First-principles data

* KO3Br [R3m], (11-20) facet, slab thickness = 11.8 Å: DFT-PBEsol E_surf 0.2 J m⁻²
* GeSiO4 [Pmn2_1], (100) facet, slab thickness = 4.2 Å: revPBE+D3(BJ) (remark: doubtful: it includes the strain energy of another functional's geometry) E_surf 2.5 J m⁻²
* 2H-MoTe2 [P6_3/mmc], freestanding sheet, 1L: HSE06@PBE calculated minimum direct band gap 1.672 eV [measured: bulk MoTe2 (P63/mmc): smallest direct gap = 1.06 eV (spectroscopic ellipsometry)]
* Ni3SO6 [R3], neutral Ni monovacancy (site 2 of 3), 40-atom supercell, referenced to the pure elements: DFT-PBE E_f 0.4 eV